{"compound": "NbTaNa2O6", "space_group": "Pmm2", "method": "PBEsol", "E − E(Pm) [meV/atom]": 0.30}
{"compound": "wurtzite InN", "space_group": "P63mc", "method": "HSE06", "computed electronic band gap [eV]": 0.76, "lab value": "band gap = 0.7 eV (photoluminescence)"}
{"compound": "Bi2LiRbO6", "space_group": "R3", "method": "MACE-MPA-0 (machine-learned potential)", "bulk modulus K [GPa]": 58}
{"compound": "BFO", "space_group": "R3c", "system": "spin-paired calculation", "method": "PBEsol", "unit-cell parameter a [Å]": 5.424, "c [Å]": 12.88, "crystal density [g/cm³]": 9.498, "average nearest-neighbor distance ⟨dNN⟩ [Å]": 2.013, "lab value": "BiFeO3 (R3c): density = 8.38 g/cm³ (bulk); BiFeO3 (rhombohedral, R3c): a = 5.579, c = 13.872 Å (ceramic, traces of Bi2Fe4O9, XRD Rietveld refinement)"}
{"compound": "Ag2BaGeS4", "space_group": "I-42m", "system": "(001) in-plane biaxial strain of +1%", "method": "HSE06@PBE", "computed electronic band gap [eV]": 1.49, "lab value": "unstrained Ag2BaGeS4 (I-42m): band gap = 2.02 eV (powder, UV-Vis-NIR diffuse reflectance)"}
{"compound": "MoSi2-type Ni2Ta", "system": "9 GPa", "method": "PBE", "dilatation ΔV/V [%]": -3.818}
{"compound": "Sn2NiPdAg4", "space_group": "Pm", "method": "LAK", "atomic volume [A^3/atom]": 18.8}
{"compound": "Zn2Ni2SbAs", "space_group": "P4mm", "system": "-1% strain applied along the [001] axis", "method": "PBEsol", "DOS within ~0.2 eV of EF [states/eV per atom]": 0.402, "ΔE vs. the undeformed cell [meV/atom]": 0.480, "σ_uniaxial (tensile > 0) [GPa]": -1.389}